Computed values

With HSE06, we obtain for Sr3CaAl2Ru2O12 (space group P42/nnm) a calculated bandgap of 1.88 eV.
With r2SCAN+U, we obtain for Ni3SiO5 (space group Pnma) a calculated bandgap of 3.14 eV.
With r2SCAN, we obtain for PmScSiO5 (space group P212121) (remark: 4f levels left out) a calculated bandgap of 5.01 eV.
With r2SCAN+U, we obtain for NiFeHTeO6 (space group P1) a calculated bandgap of 2.05 eV.
Calculations on ThTaN3 (space group Pnma) with B3LYP yield a calculated bandgap of 1.93 eV.
Calculations on Fe2VS4 (space group C2) with r2SCAN+rVV10 yield a calculated bandgap of 0.00 eV.
With r2SCAN+U, we obtain for GeRuO4 (space group P21/c) a calculated bandgap of 1.92 eV.
With r2SCAN+U+rVV10, we obtain for CrC3O6 (space group P-1) a calculated bandgap of 0.00 eV.
Calculations on K4TiMn2As4 (space group I-42m) with r2SCAN+rVV10 yield a calculated bandgap of 0.73 eV.
Calculations on ScTiRuO6 (space group P312) with r2SCAN+U yield a calculated bandgap of 1.21 eV.
Calculations on Ga4AlAs5 (space group I-4) with HSE06 yield a calculated bandgap of 1.67 eV. Measurements on Al0.2Ga0.8As (alloy, F-43m) find a band gap of 1.7 eV (film, host layers of quantum well solar cell).
With r2SCAN, we obtain for V9In2Bi (space group P-3c1) a calculated bandgap of 0.00 eV.
Calculations on CsAlSn4S10 (space group P-1) with HSE06 yield a calculated bandgap of 2.36 eV.
Calculations on MgNiFeSnSe4 (space group Pc) with r2SCAN+rVV10 yield a calculated bandgap of 0.00 eV.
With GW (G0W0@r2SCAN), we obtain for CaB2O4 (calcium metaborate) (space group P21/c) (start: r²SCAN) a calculated bandgap of 9.97 eV.
With r2SCAN, we obtain for PbNiO3 (lead nickelate) (space group Fd-3m) a calculated bandgap of 0.00 eV.
With r2SCAN, we obtain for MgZn3S4 (space group P-4m2) a calculated bandgap of 2.95 eV. When Zn0.75Mg0.25S (alloy, P63mc) is measured, the band gap is 3.95 eV (film, 300 K, optical transmission).
Calculations on BeSiO3 (space group R-3) with HSE06 yield a calculated bandgap of 8.19 eV.
Calculations on ZnAl3O5 (space group P-1) with r2SCAN yield a calculated bandgap of 0.00 eV.
With r2SCAN, we obtain for SiO2 (silica) (space group Ama2) a calculated bandgap of 6.42 eV. Measurements on SiO2 (phase not stated) find a band gap of 9.0 eV (300 K).
Calculations on Ca2LaSe (space group P4/nmm) with r2SCAN yield a calculated bandgap of 0.00 eV.
With r2SCAN, we obtain for Rb3AgO (space group Pm-3m) a calculated bandgap of 0.31 eV.
With DD-RSH-CAM, we obtain for KCN (potassium cyanide) (space group Cc) a calculated bandgap of 10.41 eV.
With r2SCAN+U, we obtain for BaNiTiO4 (space group P1) a calculated bandgap of 1.11 eV.